Calculated properties

NbSn (space group R3̄m) by GGA-PBEsol => enthalpy of formation 0.04 eV/atom
Ni₂VZn₃ (space group P4/mmm) by HSE (remark: doubtful: it includes the strain energy of another functional's geometry) => enthalpy of formation -0.13 eV/atom
Au₃Sc₄Zn (space group P4/mmm) by GGA-PBEsol => average DOS within approximately ±0.2 eV of the Fermi level 0.757 states/eV per atom, modulus of rigidity (Hill average) 42.59 GPa, aggregate Young's modulus Y (VRH) 112.8 GPa, single-crystal elastic constant C11 140.9 GPa, single-crystal elastic constant C12 90.61 GPa, single-crystal elastic constant C13 89.97 GPa
O₈Pb₆Si (space group F4̄3m) by DFT-LDA => calculated minimum direct band gap 2.376 eV
CKN₅O₂ (space group P2₁/c) by GGA-PBEsol => volume 14.4 Å³ per atom; vs expt.: volume = 13.94 Å³/atom (200 K, diffraction)
ZrV2N (space group Cmmm), at 15 GPa by SevenNet-l3i5 (machine-learned potential) => volume 12.7 Å³ per atom
C₄F₆ (space group R3̄m), at 3 GPa by rVV10 (remark: doubtful) => electron effective mass m* 3.64 mₑ
CI₄ (carbon tetraiodide) (space group I4̄2m), uniaxial strain ∥ [110]: +1.6% by rev-vdW-DF2 => E_strained − E_unstrained 0.318 meV atom⁻¹, uniaxial stress (+ tensile, − compressive) 0.204 GPa